Computed values

compound & symmetry & system & functional & remark & result & measured \\
\hline
orthorhombic B4 Fe2 Mo1 & Immm, orthorhombic & (001) facet, 6.3 Å film & DFT-PBEsol & - & electron work function 4.7 eV & - \\
MnO & R-3m & - & vdW-DF & - & maximum site-projected spin moment 4.296 Bohr magnetons & ordered moment 4.7 μB (NaCl type, rhombohedrally distorted, for Mn) \\
trigonal Nb2 S3 Se1 & P3m1, trigonal & neutral Se monovacancy (site 2 of 2), 36-atom cell & PBE+D3(BJ) & doubtful & DOS near E$_{F}$ (about ±0.4 eV) 0.645 states/eV per atom & - \\
W3MoS8 & Cm & sheet, 2 layers & PBE+D3(BJ) & doubtful & IP 5.2 eV & - \\
CsMn2P2 & I4/mmm & neutral P vacancy, 25-atom cell & DFT-PBEsol & - & mean outward displacement of first-shell atoms from the defect site -0.011 angstrom; greatest distance moved by any host atom 0.061 angstrom & - \\
Na4Br3Cl & Pm-3m & - & DFT-PBE & - & average high-frequency dielectric constant 2.788; mean long-wavelength refractive index 1.670; refractive index difference n$_{e}$ − n$_{o}$ 0.000 & - \\
orthorhombic Pt1 Si2 Zr1 & Pmma, orthorhombic & neutral Zr monovacancy, 32-atom cell & DFT-PBE & - & DOS near E$_{F}$ (about ±0.4 eV) 0.480 states/eV per atom & - \\
orthorhombic Ge1 Ni2 Si1 & Pmc2$_{1}$, orthorhombic & - & PET-OMat-S (machine-learned potential) & - & lowest zone-centre optic mode frequency (negative when imaginary) 122.1 cm⁻¹ & - \\
hexagonal Hf1 Se1 & P$\bar{6}$m2, hexagonal & (11$\bar{2}$0) facet, 3.5 Å film & SevenNet-l3i5 (machine-learned potential) & - & specific surface energy 1.1 J/m^2 & - \\
strontium chloride & - & slab model of the (010) surface, about 13 Å thick, with Br for the outermost Cl & hybrid DFT (HSE06) & - & calculated smallest direct gap 5.870 eV & - \\
K4Se3S3 & P1 & - & PBE+D4 & - & electron band mass 0.48 mₑ & - \\
InGaAlN3 & P21 & (100) surface, 9.8 Å film & PBE0@PBE & - & E$_{vac}$ − E$_{CBM}$ 3.4 eV & - \\
trigonal Ge2 S5 Sc2 & P$\bar{3}$m1, trigonal & - & rev-vdW-DF2 & - & formation energy from the elements -1.3 eV atom⁻¹ & - \\
MgCd & Pmma & - & DFT (r2SCAN) & doubtful & mean Fermi speed 9.288 10⁵ m/s & - \\
trigonal yttrium trifluoride & P$\bar{3}$m1, trigonal & (10$\bar{1}$0) facet, 6.8 Å film & PBE0@PBE & - & calculated smallest direct gap 10.25 eV & - \\
cubic O6 Sn1 Sr2 Ti1 & Fm$\bar{3}$m, cubic & - & RPBE & doubtful & hole eff. mass (directional harmonic avg.) 1.138 mₑ & - \\
LiBC & P63/mmc & - & DFT-PBE & - & formation energy from the elements -0.4 eV atom⁻¹ & - \\
LaOF & F-43m & (110) surface, 6.1 Å film & DFT (LDA) & doubtful: it includes the strain energy of another functional's geometry & specific surface energy 1.0 J/m^2 & - \\
GaSc2AlB2N6 & Cm & - & DFT-PBE & - & cell volume per atom 10 Å^3/atom & - \\
rhombohedral Al1 As1 Ga1 N1 & R3m, rhombohedral & (11$\bar{2}$0) facet, 3.6 Å film & DFT (r2SCAN) & - & specific surface energy 0.3 J/m^2 & - \\
orthorhombic As1 In1 Pt2 & Pmn2$_{1}$, orthorhombic & - & PET-OMAD-S (machine-learned potential) & - & formation energy from the elements -0.4 eV atom⁻¹ & - \\
LN & - & slab model of the (0001) surface, about 9 Å thick, with Na for the outermost Li & DFT (LDA) & - & mean nearest-neighbour (NN) spacing 1.930 angstrom; thickness excluding van der Waals radii 8.570 angstrom; nearest-neighbor distance between a substituted site and the rest of the film 2.157 angstrom & - \\
1T'-molybdenum ditelluride & - & - & MACE-MPA-0 (machine-learned potential) & doubtful: it includes the strain energy of another functional's geometry & formation energy from the elements -0.3 eV atom⁻¹ & formation enthalpy -84 kJ/mol (powder, 298.15 K, quoted from O'Hare and Hope) \\
tetragonal K3 Nb2 O9 Ta1 & P4mm, tetragonal & neutral K monovacancy (site 1 of 3), 30-atom cell & DFT-PBEsol & - & mean outward displacement of first-shell atoms from the defect site 0.018 angstrom; greatest distance moved by any host atom 0.049 angstrom & - \\
B2 KCl & Pm-3m & (110) surface, 13.6 Å film & PET-OMat-S (machine-learned potential) & - & specific surface energy 0.2 J/m^2 & KCl (Fm-3m): mean surface energy 0.11 J/m² (298 K) \\
tetragonal barium aluminum niobate & P4/mmm, tetragonal & - & DFT-PBE & doubtful & calculated band gap E$_{g}$ 0.4 eV & - \\
zinc-blende SiGe & F-43m & (110) surface, 21.8 Å film, hydrogen-capped & DFT (LDA) & - & E$_{vac}$ − E$_{CBM}$ 3.5 eV & - \\
rhombohedral Bi1 Sb1 Se4 Sn1 & R3m, rhombohedral & - & rVV10 & - & lattice parameter along the a axis 4.216 angstrom; unit cell dimension c 39.44 angstrom; density ρ 6.279 g/cm3; mean nearest-neighbour (NN) spacing 2.946 angstrom; average interlayer spacing 13.15 angstrom & - \\
rhombohedral Ca1 Mg1 O2 & R$\bar{3}$m, rhombohedral & (10$\bar{1}$0) facet, 3.7 Å film & DFT-PBEsol & - & IP 4.4 eV & - \\
monoclinic C1 Si3 & C2/m, monoclinic & - & SCAN & - & DOS near E$_{F}$ (about ±0.4 eV) 0.114 states/eV per atom & - \\
monoclinic Hf2 S4 Se2 Zr1 & C2/m, monoclinic & - & PBE+D3(BJ) & - & isotropic shear modulus μ (Hill approximation) 27.50 GPa; E$_{Hill}$ 66.61 GPa; Poisson's ratio (Hill) 0.211 & - \\
2H-silicon carbide & P6$_{3}$mc, hexagonal & (11$\bar{2}$0) facet, 7.7 Å film, hydrogen-capped & DFT-PBEsol & - & film thickness t between the outermost non-hydrogen atom centers 6.122 angstrom; shortest distance between non-H atoms 1.871 angstrom & - \\